PBEsol predicts that WNb (P42/mmc) has a volume per atom of 17 Å³ per atom. SCAN+rVV10 predicts that BaSr3Pd (Pm-3m) has a volume per atom of 46 Å³ per atom. LDA gives ordered Mg$_{0.75}$Cd$_{0.25}$Te$_{0.25}$S$_{0.75}$ (#160) a volume per atom of 25 Å³ per atom. GFN1-xTB (tight binding) predicts that B$_4$As$_3$N (#215) has a volume per atom of 11 Å³ per atom. WC predicts that KSrTi$_2$O$_6$ (#123) has a volume per atom of 12 Å³ per atom. r2SCAN predicts that YZn$_3$InO$_6$ (#160) has a volume per atom of 13 Å³ per atom. optB88-vdW predicts that ordered CaAuAs$_{0.5}$Sb$_{0.5}$ (#156) has a volume per atom of 24 Å³ per atom. r2SCAN predicts that La$_2$NiO$_2$ (#139) (remark: doubtful: the cell's symmetry or starting geometry may have kept it from a lower structure) has a volume per atom of 17 Å³ per atom. r2SCAN gives MnIrCoGe (F-43m) (at 3 GPa) a volume per atom of 13 Å³ per atom. r2SCAN predicts that KNaNb2O6 (R3m) has a volume per atom of 13 Å³ per atom. rigid-ion Morse (force field) gives Ca$_2$SnO$_4$ (#55) a volume per atom of 13 Å³ per atom. In the lab, it shows a volume of 13.02 Å³/atom (diffraction). Stillinger-Weber (force field) predicts that Cd$_3$Zn$_3$SeTe$_5$ (#156) (at 1.5 GPa) has a volume per atom of 29 Å³ per atom.